{"formula": "body-centered cubic tungsten", "case": "(110)-oriented surface, d_slab = 4.5 Å", "xc": "LDA", "theoretical Eg [eV]": 0.0, "experiment": "bulk W (Im-3m): band gap 0 eV (a metal, no gap)"}
{"formula": "C14 zirconium dialuminide", "sg": "P6_3/mmc, hexagonal", "case": "(10-10)-oriented surface, d_slab = 9.1 Å", "xc": "r²SCAN", "theoretical Eg [eV]": 0.0, "experiment": "bulk ZrAl2 (P63/mmc): band gap 0 eV (a metal, no gap)"}
{"formula": "orthorhombic Si3C2Ge", "sg": "Imm2, orthorhombic", "case": "(100)-oriented surface, d_slab = 4.7 Å", "xc": "GGA-PBE", "theoretical Eg [eV]": 0.0}
{"formula": "trigonal InGaSSe", "sg": "P3m1, trigonal", "case": "2D sheet, 2L", "xc": "HSE06@PBE", "theoretical Eg [eV]": 2.1}
{"formula": "rhombohedral Sn3SiO8", "sg": "R-3, rhombohedral", "xc": "WC", "theoretical Eg [eV]": 1.0}
{"formula": "β-NaFeO2-type zinc germanium nitride", "case": "(100)-oriented surface, d_slab = 8.2 Å", "xc": "HSE06@PBE", "theoretical Eg [eV]": 2.3, "experiment": "bulk ZnGeN2 (orthorhombic, Pna21): band gap 3.3 eV"}
{"formula": "tetragonal LiTiO2", "sg": "I4_1/amd, tetragonal", "case": "(001)-oriented surface, d_slab = 8.4 Å", "xc": "GGA-PBEsol", "theoretical Eg [eV]": 0.0}
{"formula": "monoclinic Bi4Se5S", "sg": "Pm, monoclinic", "xc": "r2SCAN+D4", "theoretical Eg [eV]": 0.8}
{"formula": "rhombohedral NbSTe", "sg": "R3m, rhombohedral", "case": "2D sheet, 4L", "xc": "optB86b-vdW", "theoretical Eg [eV]": 0.0}
{"formula": "hexagonal aluminum diboride", "sg": "P6/mmm, hexagonal", "case": "(10-11)-oriented surface, d_slab = 12.2 Å", "xc": "GGA-PBEsol", "theoretical Eg [eV]": 0.0}
{"formula": "Sn2AsBr", "sg": "Pmn21", "xc": "HSE", "theoretical Eg [eV]": 0.7}
{"formula": "monoclinic InAlO3", "sg": "Cc, monoclinic", "case": "(010)-oriented surface, d_slab = 9.2 Å", "xc": "GGA-PBE", "theoretical Eg [eV]": 2.0}